{"formula": "CoLaC2", "sg": "Cc", "case": "(0 1 0) surface, film 13.5 angstroms in thickness", "xc": "DFT (r2SCAN)", "electron affinity [eV]": 2.78}
{"formula": "NiCoIr2", "case": "(100)-oriented slab, ≈7 Å thick, Co → Pt substitution at the outermost Co sites", "xc": "hybrid DFT (HSE06)", "remark": "doubtful", "work function [eV]": 5.22}
{"formula": "CaYPd4In2", "sg": "P-6m2", "case": "Ba substituting for Ca, 1 in 4", "xc": "DFT (r2SCAN)", "lattice constant a [Å]": 4.593, "lattice constant c [Å]": 9.216, "mean distance from the doped site to its 8 nearest neighbours [Å]": 3.184, "change in volume per atom [%]": 2.933}
{"formula": "NbTa3VC5", "sg": "R3m", "xc": "DFT (r2SCAN)", "formation energy [eV per atom]": -0.68}
{"formula": "CsSrCO3F", "sg": "Amm2", "case": "Na substituting for Sr, 1 in 4", "xc": "DFT (r2SCAN)", "substitution energy [eV]": 5.30}
{"formula": "Tl2MgSiTe4", "sg": "I-42m", "case": "(1 0 0) surface, film 16.7 angstroms in thickness", "xc": "hybrid DFT (HSE06)", "ionization energy [eV]": 5.88}
{"formula": "RhRb4O5", "sg": "I4", "case": "F_O (site 1 of 2), 1/15 substitution", "xc": "DD-r²SCANH", "remark": "doubtful", "computed widest gap near the Fermi level [eV]": 1.224}
{"formula": "B2 FeSi", "case": "Sb_Fe, 1/16 substitution", "xc": "DFT (PBEsol)", "density of states within about 0.4 eV of the Fermi level [states/eV per atom]": 0.631, "spin polarisation near the Fermi level [%]": 16.17, "net spin moment of the cell [μB]": 1.773, "largest spin moment on one atom [μB]": 0.271}
{"formula": "B-V2O5", "sg": "C2/c", "case": "Mo_V, 1/12 substitution", "xc": "AM05", "remark": "doubtful: it includes the strain energy of another functional's geometry", "substitution energy [eV]": 1.13}
{"formula": "MoSr2O4", "sg": "Fmmm", "xc": "hybrid DFT (HSE06)", "computed band gap [eV]": 0.00, "measured": "MoSr2O4 (I4/mmm): band gap 0 eV (a metal, no gap)"}
{"formula": "HgZn4SeTe4", "sg": "Cm", "case": "(010) surface, 6.4 Å film", "xc": "DFT (r2SCAN)", "electron affinity [eV]": 3.55}
{"formula": "SiGe", "sg": "P-4m2", "case": "Sn_Ge (next to 2 Ge and 2 Si), 1/32 substitution", "xc": "DFT-LDA", "computed widest gap near the Fermi level [eV]": 0.333, "computed gap between filled and empty levels [eV]": 0.333, "measured": "Si0.5Ge0.5 (alloy, amorphous): optical gap 1.43 eV (film, hydrogenated a-Si,Ge:H, about 50 at.% Ge, magnetron sputtered, Tauc plot)"}
{"formula": "Zn4STe2Se", "sg": "Pm", "xc": "GW (G0W0@PBE)", "computed band gap [eV]": 1.50}
{"formula": "ZnSr", "sg": "Pnma", "case": "(0 0 1) surface, film 12.4 angstroms in thickness", "xc": "r²SCAN+D3(BJ)-ATM", "remark": "doubtful", "density of states within about 0.2 eV of the Fermi level [states/eV per atom]": 0.829}
{"formula": "TaMo4Se10", "sg": "P1", "case": "W substituting for Mo (site 3 of 4), 1 in 8", "xc": "HSE06+D3(BJ)", "density of states within about 0.4 eV of the Fermi level [states/eV per atom]": 0.238}
{"formula": "Cd2Sn2P3Sb", "sg": "C2", "xc": "PET-MAD-S 1.6 (machine-learned potential)", "volume [Å³ per atom]": 27.6}
{"formula": "Be4SeO7", "sg": "R3", "xc": "AK13", "computed band gap [eV]": 3.81}
{"formula": "AgIrBa2C", "sg": "P4/mmm", "xc": "TM", "density of states within about 0.4 eV of the Fermi level [states/eV per atom]": 0.459}
{"formula": "In3NiRh2Mg3", "sg": "P-62m", "case": "(10-10) surface, film 13.1 angstroms in thickness", "xc": "DFT (PBEsol)", "work function [eV]": 4.15}
{"formula": "AlYCO", "sg": "R-3m", "xc": "MACE-MPA-0 (machine-learned potential)", "lowest optical phonon at the zone centre (negative if imaginary) [cm⁻¹]": 97.31}
{"formula": "Zn10YCa", "sg": "Pmmm", "case": "Hg_Zn (site 2 of 5), 1/20 substitution", "xc": "DFT (r2SCAN)", "substitution energy [eV]": 0.25}
{"formula": "Al5Ir4Nb", "sg": "P4/mmm", "case": "(1 1 0) surface, film 8.4 angstroms in thickness", "xc": "optB88-vdW", "remark": "doubtful: it includes the strain energy of another functional's geometry", "surface energy [J/m²]": 1.97}
{"formula": "FeRu2HfC", "sg": "P2/m", "case": "Zr_Hf, 1/6 substitution", "xc": "r²SCAN+SOC", "remark": "doubtful: it includes the strain energy of another functional's geometry", "substitution energy [eV]": 0.15}
{"formula": "SrLaCu2Sb2", "sg": "P-3m1", "case": "(11-20) surface, 8.8 Å film", "xc": "r²SCAN+SOC", "work function [eV]": 3.23}